| Compound | Space group | Case | experiment | Functional | Remark | Result |
|---|---|---|---|---|---|---|
| Sc2S2Se | Immm, No. 71 | (100) surface plane, 14.9 Å thick | - | HSE12s | - | ionization energy 5.6 eV |
| Nb2Cu3Al intermetallic | P63/mmc, No. 194 | (10-10) surface plane, 4.3 Å thick | - | PET-OMat-S (machine-learned potential) | - | surface energy 2.0 J/m2 |
| TiTa5NiPt | Pmm2 | - | - | PET-OMat-S (machine-learned potential) | - | transverse speed of sound in a polycrystal 2.277 km/s; elastic Debye temperature 296.9 K |
| strontium chromium manganese fluoride SrCrMn2F8 | Cmmm, No. 65 | (100) surface plane, 10.5 Å thick | - | MS0 | not the ground state; doubtful: it includes the strain energy of another functional's geometry | surface energy -0.1 J/m2 |
| D022 TaPd3 | I4/mmm | Ca substituting for Pd (site 2 of 2), 1 in 27 | - | DFT-PBEsol | - | substitution energy 2.5 eV |
| RbPO3 | P21/c | - | volume 16.50 Å³/atom (diffraction) | r2SCAN+D3(BJ)-ATM | - | volume 16 Å³/atom |
| HMnCl3 | P-1, No. 2 | atomically thin sheet, 2L | - | DFT-r2SCAN | not the ground state | net magnetic moment 1.0 μB/atom |
| AgHgSI | P212121, No. 19 | (010) surface plane, 11.3 Å thick | - | r2SCAN+D4 | - | electron affinity 4.0 eV |